When LaCo2Ge2 (I4/mmm, tetragonal) is calculated with DFT-r2SCAN, the electronic DOS in a window of about ±0.4 eV centered on the Fermi energy is 0.761 states/eV per atom. We ran DFT-PBEsol on pyrite-type Ir3Te8 (R-3, rhombohedral) and found that its electronic DOS in a window of about ±0.4 eV centered on the Fermi energy is 0.333 states/eV per atom, its isotropic shear modulus μ (Hill approximation) is 56.08 GPa, its E_Hill is 136.1 GPa, its stiffness matrix element C11 is 145.6 GPa, its stiffness matrix element C12 is 42.41 GPa and its stiffness matrix element C13 is 47.71 GPa. We ran r2SCAN+D3(BJ)-ATM on ordered Hf0.5Ti0.5Sn2 (I422, tetragonal) and found that its electronic DOS in a window of about ±0.4 eV centered on the Fermi energy is 0.513 states/eV per atom. We ran WC on TiSi4TaC6 (P3m1, trigonal) ((10-10) biaxial strain, ε = +1.2%) (remark: doubtful: the average over energy may be far from the value at the Fermi level itself, and can even change the other way) and found that its electronic DOS in a window of about ±0.4 eV centered on the Fermi energy is 0.180 states/eV per atom. When Nb10FeCo (I4/mmm, tetragonal) is calculated with DFT-HSE06, the electronic DOS in a window of about ±0.4 eV centered on the Fermi energy is 0.825 states/eV per atom, the spin polarization near the Fermi level is 11.48 %, the maximum site-projected spin moment is 2.892 μ_B and the energy relative to the composition-weighted average of Nb5Fe and Nb5Co in their P4/mmm forms is -90.87 meV/atom. When Co4RuWSi4 (Cmmm, orthorhombic) is calculated with AM05, the electronic DOS in a window of about ±0.4 eV centered on the Fermi energy is 0.950 states/eV per atom. We ran HSE06+D3(BJ) on WTiSe3Te (P3m1, trigonal) ((0001) biaxial strain, ε = -3%) and found that its electronic DOS in a window of about ±0.4 eV centered on the Fermi energy is 0.275 states/eV per atom, its energy difference ΔE with respect to the unstrained lattice is 18.81 meV/atom and its mean biaxial stress (tension positive) is -4.852 GPa. We ran v2-sregTM on ZrAuPb (P-6m2, hexagonal) (lattice parameters set to ZrAuGa values) and found that its electronic DOS in a window of about ±0.4 eV centered on the Fermi energy is 0.537 states/eV per atom. When CoAlGe (P4/nmm, tetragonal) is calculated with DFT-r2SCAN, the electronic DOS in a window of about ±0.4 eV centered on the Fermi energy is 0.358 states/eV per atom, the spin polarization near the Fermi level is 18.72 % and the maximum site-projected spin moment is 0.659 μ_B. We ran PBEsol+SOC on ordered ReS0.75Se1.25 (P3m1, trigonal) (lattice parameters set to W4S3Se5 values) and found that its electronic DOS in a window of about ±0.4 eV centered on the Fermi energy is 0.846 states/eV per atom and its maximum site-projected spin moment is 0.037 μ_B. When Lu10PN (P2/m) is calculated with DFT-r2SCAN, the electronic DOS in a window of about ±0.4 eV centered on the Fermi energy is 1.008 states/eV per atom, the isotropic shear modulus μ (Hill approximation) is 29.45 GPa, the E_Hill is 74.83 GPa, the VRH Poisson's ratio is 0.271, the polycrystalline longitudinal sound velocity is 3.121 km/s and the polycrystalline transverse sound velocity is 1.751 km/s. We ran optB86b-vdW on Y3Co2Ni (P4/mmm, tetragonal) and found that its electronic DOS in a window of about ±0.4 eV centered on the Fermi energy is 0.663 states/eV per atom, its spin polarization near the Fermi level is -6.40 % and its maximum site-projected spin moment is 0.815 μ_B. When MgInZr8Ag2 (I4/mmm, tetragonal) (lattice parameters set to MgInZr8Cu2 values) is calculated with r2SCAN-L, the electronic DOS in a window of about ±0.4 eV centered on the Fermi energy is 0.844 states/eV per atom. We ran BEEF-vdW on La3SnN (Pm-3m, cubic) and found that its electronic DOS in a window of about ±0.4 eV centered on the Fermi energy is 0.771 states/eV per atom and its highest zone-center phonon frequency of the computed cell is 289.6 cm-1. We ran DFT-r2SCAN on Mn2FePb (P4/mmm, tetragonal) and found that its electronic DOS in a window of about ±0.4 eV centered on the Fermi energy is 0.678 states/eV per atom, its spin polarization near the Fermi level is -44.85 % and its maximum site-projected spin moment is 3.969 μ_B. When Sc3CoCu2 (P2/m, monoclinic) is calculated with DFT-PBEsol, the electronic DOS in a window of about ±0.4 eV centered on the Fermi energy is 0.704 states/eV per atom, the spin polarization near the Fermi level is 0.09 % and the maximum site-projected spin moment is 0.270 μ_B. When Co6ZnGaPb4 (P6/mmm, hexagonal) is calculated with PBEsol+SOC, the electronic DOS in a window of about ±0.4 eV centered on the Fermi energy is 1.166 states/eV per atom, the maximum site-projected spin moment is 0.868 μ_B and the largest single-atom μ_orb (magnitude) is 0.100 μ_B. When W2TiMoTe8 (P-6m2) (-1.5% uniaxial strain along [11-20]) is calculated with r2SCAN+rVV10, the electronic DOS in a window of about ±0.4 eV centered on the Fermi energy is 0.250 states/eV per atom, the energy difference ΔE with respect to the unstrained lattice is 1.964 meV/atom and the uniaxial stress σ (positive in tension) is -1.579 GPa. We ran r2SCAN+SOC on VMo3Cu4Al4 (I4mm, tetragonal) and found that its electronic DOS in a window of about ±0.4 eV centered on the Fermi energy is 0.442 states/eV per atom. When Cr2InB2 (Cmmm, orthorhombic) is calculated with PBEsol+SOC, the electronic DOS in a window of about ±0.4 eV centered on the Fermi energy is 0.739 states/eV per atom. When ordered Zr0.5Ti0.5Se3 (Pm, monoclinic) is calculated with DFT (LDA), the electronic DOS in a window of about ±0.4 eV centered on the Fermi energy is 0.249 states/eV per atom. When Sc4BiSb3Te4 (I4mm, tetragonal) (lattice parameters set to Sc4BiSb3Se4 values) is calculated with HISS, the electronic DOS in a window of about ±0.4 eV centered on the Fermi energy is 0.310 states/eV per atom. When Co2Al2PbSi (Imma, orthorhombic) (lattice parameters set to Co2Al2SiGe values) is calculated with DFT (LDA), the electronic DOS in a window of about ±0.4 eV centered on the Fermi energy is 0.508 states/eV per atom. When pyrochlore Lu2V2O7 (Fd-3m, cubic) is calculated with BLYP, the electronic DOS in a window of about ±0.4 eV centered on the Fermi energy is 0.446 states/eV per atom, the spin polarization near the Fermi level is 98.74 % and the maximum site-projected spin moment is 0.975 μ_B. In experiments on it, the ordered moment is 0.97 μB (powder, for V, 5 K, SQUID saturation moment per V). We ran DFT-HSE06 on TiN (P63/mmc) and found that its electronic DOS in a window of about ±0.4 eV centered on the Fermi energy is 0.252 states/eV per atom. When Ba8Sb3As (Amm2) is calculated with WC, the electronic DOS in a window of about ±0.4 eV centered on the Fermi energy is 0.562 states/eV per atom. When Lu3BiSb2O6 (C2/m, monoclinic) is calculated with DFT-r2SCAN (remark: doubtful: the k-mesh, or the interpolation on it, may be too coarse), the electronic DOS in a window of about ±0.4 eV centered on the Fermi energy is 0.169 states/eV per atom and the energy relative to the composition-weighted average of LuBiO2 and LuSbO2 in their R-3m forms is -2.212 meV/atom. When CV2 (P-3m1, trigonal) is calculated with DFT-PBEsol, the electronic DOS in a window of about ±0.4 eV centered on the Fermi energy is 0.625 states/eV per atom. We ran vdW-DF3-opt1 on Nb11Os (Immm) and found that its electronic DOS in a window of about ±0.4 eV centered on the Fermi energy is 1.090 states/eV per atom. We ran DFT-PBEsol on In5N2PSbAs (Cm, monoclinic) and found that its electronic DOS in a window of about ±0.4 eV centered on the Fermi energy is 0.146 states/eV per atom and its energy relative to the composition-weighted average of In5N2PAs2 and In5N2PSb2 in their Cm forms is -1.304 meV/atom. When Ir4Pd2InGa5 (I4/mmm) is calculated with DFT-HSE06, the electronic DOS in a window of about ±0.4 eV centered on the Fermi energy is 0.200 states/eV per atom and the energy relative to the composition-weighted average of Ir2PdGa3 and Ir2PdIn3 in their P4/mmm forms is 32.33 meV/atom. When theta-MnN (I4/mmm, tetragonal) (uniaxial strain ∥ [110]: -1.5%) is calculated with r2SCAN+rVV10, the electronic DOS in a window of about ±0.4 eV centered on the Fermi energy is 0.300 states/eV per atom, the maximum site-projected spin moment is 3.407 μ_B, the energy difference ΔE with respect to the unstrained lattice is 1.845 meV/atom and the uniaxial stress σ (positive in tension) is -4.735 GPa. Experiment gives unstrained MnN (theta-MnN, tetragonally distorted NaCl type, I4/mmm) an ordered moment of 3.3 μB (for Mn, 300 K, neutron powder diffraction).